With DFT-HSE06, we obtain for Al5As4Sb [Imm2] a calculated band gap of 1.53 eV.
With HISS, we obtain for Ag1 Ti2(101) [I4/mmm, #139] (14.1 Å film) a calculated band gap of 0.00 eV.
With DFT-HSE06, we obtain for the (110) surface of RhCoZnSn [F-43m] (6.4 Å film) a calculated band gap of 0.00 eV.
With GAM, we obtain for Ba2 Ga3 Si1(11$\bar{2}$0) [P$\bar{6}$m2, #187] (8.6 Å film) a calculated band gap of 0.00 eV.
With DFT-PBEsol, we obtain for Al4 Ga1 N2 P3(100) [I$\bar{4}$m2, #119] (7.2 Å film) a calculated band gap of 0.41 eV.
Calculations on Cu2 Mo1 Ni1 [P4mm, #99] with DFT-HSE06 yield a calculated band gap of 0.00 eV.
With DFT-PBEsol, we obtain for the (11-20) surface of YIr2O6 [P-31m] (5.2 Å film) (remark: not the ground state) a calculated band gap of 0.00 eV.
Calculations on Hg1 Mg1 Se1 Te3 Zn2 [Cm, #8] with GW (G₀W₀@r2SCAN) yield a calculated band gap of 1.94 eV.
Calculations on Ba1 O6 Ru2(100) [Pbam, #55] (9.0 Å film) with DFT-r2SCAN yield a calculated band gap of 0.00 eV.
Calculations on Al5 Ga1 La2 [Amm2, #38] with HSEsol+SOC yield a calculated band gap of 0.00 eV.
With GW (G₀W₀@r2SCAN), we obtain for the (100) surface of RbSrCl2Br [P4/mbm] (3.8 Å film) (remark: doubtful) a calculated band gap of 7.65 eV.
With DFT-HSE06, we obtain for a (110) surface slab of Al1 Co3 Pt2 (about 8 Å thick ({110} on the underlying tetragonal axes), with Cu for the outermost Al) a calculated band gap of 0.00 eV.
Calculations on a (100) surface slab of F6 K2 Na1 Sc1 (about 12 Å thick, with Br for the outermost F) with HISS yield a calculated band gap of 5.76 eV.
Calculations on Al1 Cu2 Ga1 O4 [P2/m, #10] with DFT-r2SCAN yield a calculated band gap of 1.79 eV. Experiment gives CuAl0.5Ga0.5O2 (alloy, R-3m) a band gap of 2.84 eV (optical absorption).
Calculations on Cd1 Hg1 O1 Se1(100) [Pca2$_{1}$, #29] (16.7 Å film) with HSE12s+SOC yield a calculated band gap of 0.78 eV.
With r2SCAN-L, we obtain for Br1 Cl1 Th1 [P2$_{1}$/m, #11] a calculated band gap of 0.00 eV.
With HSEsol, we obtain for Br2 Cl4 Pd1 Tl2 [I4/mmm, #139] a calculated band gap of 1.39 eV.
With DFT (LDA), we obtain for YLu2AlN [P4/mmm] a calculated band gap of 0.00 eV.
With HISS, we obtain for Ba4 Co3 Ga8 Ni1 [Cm, #8] a calculated band gap of 0.00 eV.
Calculations on Li2 O1(110) [P4$_{2}$/mnm, #136] (12.1 Å film) with DFT-HSE06 yield a calculated band gap of 3.22 eV. Experimentally, bulk Li2 O1 (Fm-3m) has a band gap of 8.0 eV (single crystal).
With DFT-PBEsol, we obtain for Ni1 Pd8 Pt3 Tl4 [I4/mmm, #139] a calculated band gap of 0.00 eV.
Calculations on O1 Po1 Sr2(001) [P4/nmm, #129] (9.5 Å film) with rev-vdW-DF2 yield a calculated band gap of 1.99 eV.
Calculations on Cd2 Li3 Rb3 S6 Zn1 [F222, #22] with GW (G₀W₀@HSE06) yield a calculated band gap of 3.95 eV.
Calculations on Cd1 Hg3 S2 Se1 Te1 [Amm2, #38] with DFT-PBEsol yield a calculated band gap of 0.00 eV.
With LAK, we obtain for Pt1 S2 Se4 Sn2 [C2/m, #12] a calculated band gap of 1.14 eV.
With DFT-r2SCAN, we obtain for As5 Ga4 In1(010) [Cm, #8] (4.1 Å film) a calculated band gap of 1.88 eV. In experiments on Ga0.8In0.2As (alloy, F-43m), the band gap is 1.13 eV (film, 300 K, direct; epitaxial single crystal on (100) GaAs, n = 1e17-1e18 cm-3, electroreflectance).
Calculations on Ge3 Sn1(110) [Pmm2, #25] (10.6 Å film, hydrogen-capped) with DFT (LDA) yield a calculated band gap of 0.88 eV.
With DFT-HSE06, we obtain for Ba2 Li3 N4 Ta1(001) [C2/c, #15] (14.4 Å film) a calculated band gap of 2.34 eV.
With HSE12s, we obtain for the (110) surface of IrCo2Ga [F-43m] (4.1 Å film) a calculated band gap of 0.00 eV.
With HSEsol, we obtain for a (010) surface slab of Ca1 Te3 Y2 (about 9 Å thick) a calculated band gap of 0.00 eV.
With DFT-HSE06, we obtain for Al1 Li1 Mo1 Os1(110) [F$\bar{4}$3m, #216] (10.6 Å film) a calculated band gap of 0.00 eV.
Calculations on Al1 Sb2 Y6 [P$\bar{6}$2m, #189] with r2SCAN+SOC yield a calculated band gap of 0.00 eV.